DFT results

Task: estimate the DFT-PBEsol result for Ge₃HfNi₆Si₃ (P-6m2) ((0001)-plane biaxial strain: -2.25%).
Answer: volume 12.2 Å³/atom

Task: estimate the DFT (LDA) result for ordered AlTe₀.₅Se₀.₅ (R3m).
Answer: volume 27.0 Å³/atom

Task: estimate the SevenNet-0 (machine-learned potential) result for Cd₄S₂SeTe (Pm) (Pm-type order, 46% pairs of dissimilar atoms).
Answer: volume 29.4 Å³/atom

Experiment gives unstrained TiO2 (P42/mnm) a volume of 10.38 Å³/atom (diffraction).
Task: estimate the GFN1-xTB (tight binding) result for titanium dioxide (TiO₂) (P6₄22) ((0001)-plane biaxial strain: -2%).
Answer: volume 16.7 Å³/atom

Q: What does SevenNet-0 (machine-learned potential) give for NbO₈Ti₂Zr (Imm2)?
A: The volume is 11.8 Å³/atom.

Task: estimate the r²SCAN+D3(BJ) result for ordered MoS₀.₂₅Se₁.₇₅ (Pm) (uniaxial [100] strain of +1%).
Answer: volume 20.3 Å³/atom

Q: What does MACE-MPA-0 (machine-learned potential) give for LaNaO₆Ru₂ (Amm2) ((001)-plane biaxial strain: +1%)?
A: The volume is 12.2 Å³/atom.

Task: estimate the bond-order (force field) result for ordered CdSe₀.₅Te₀.₅ (P3m1) (uniaxial [1-100] strain of -1%).
Answer: volume 30.5 Å³/atom

Task: estimate the DFT-r2SCAN result for Si3SnC2 (P321).
Answer: volume 14.7 Å³/atom

Q: What does DFT-PBEsol give for NbO₆RuSr₂ (P4/mmm)?
A: The volume is 12.5 Å³/atom.

Task: estimate the Stillinger-Weber (force field) result for Cd4S3Se (Cm) (at 4 GPa).
Answer: volume 24.0 Å³/atom

Task: estimate the vdW-DF-C09 result for ReRh (P4/mmm) (uniaxial [110] strain of +2%).
Answer: volume 14.1 Å³/atom